| formula | space group | case | theory | remark | result | expt. |
|---|---|---|---|---|---|---|
| monoclinic GeSi2O6 | C2/c, No. 15 | - | HSE06 | - | calculated band gap 5.8 eV | - |
| hexagonal TaRaS3 | P6_3/mmc, No. 194 | (11-20) face | r²SCAN+rVV10 | - | surface energy 0.6 J/m² | - |
| tetragonal Ba24Ge7WO40 | I-4m2, No. 119 | - | r²SCANh | the magnetic order is undecided | largest atomic moment 0.60 μB; magnetisation 0.02 T | - |
| orthorhombic perovskite InLaO3 | - | - | G0W0@r²SCAN | - | calculated band gap by G0W0 4.78 eV | - |
| hexagonal AlTiZr | P6_3/mmc, No. 194 | O_{i} | r²SCAN | - | change of the cell's net moment with one O atom added 1.08 μB | - |
| trigonal ThHOCl | P-3m1, No. 164 | (0001) face | HSE06, as a correction to r²SCAN+rVV10 | - | ionisation energy by HSE06 7.76 eV; electron affinity by HSE06 at the most stable face 3.44 eV | - |
| langasite-type TaGa3Sr3Si2O14 | - | - | the study of doping limits (r²SCAN, against HSE06's band edges) | - | n-type doping limit below the conduction-band bottom 0.84 eV; p-type doping limit above the valence-band top 1.89 eV | - |
| Ni2SiO4 | Fd-3m | - | r²SCAN+U | - | mean linear thermal expansion at 300 K in the full quasi-harmonic approximation by r2SCAN+U 5.9 10⁻⁶/K; share of the positive part of the expansion at 300 K that modes with a negative Grüneisen parameter cancel, by r2SCAN+U 0.00 % | linear thermal expansion coefficient 9.7 10⁻⁶/K (single crystal, 296 to 973 K, single-crystal X-ray diffraction) |